Computed values

- Ba3O9Te2 [P-3m1]: the learned potential PET-MAD, at its own relaxed structure and not DFT's MLIP-relaxed volume 15.31 A^3/atom, ML-potential energy of formation for structures optimised with the same potential -2.058 eV atom⁻¹, ΔE_MLIP vs. competing phases (all phases MLIP-relaxed) 89 meV per atom [experiment: Ba3O9Te2 (P63/mmc): volume = 15.19 Å³/atom (diffraction)]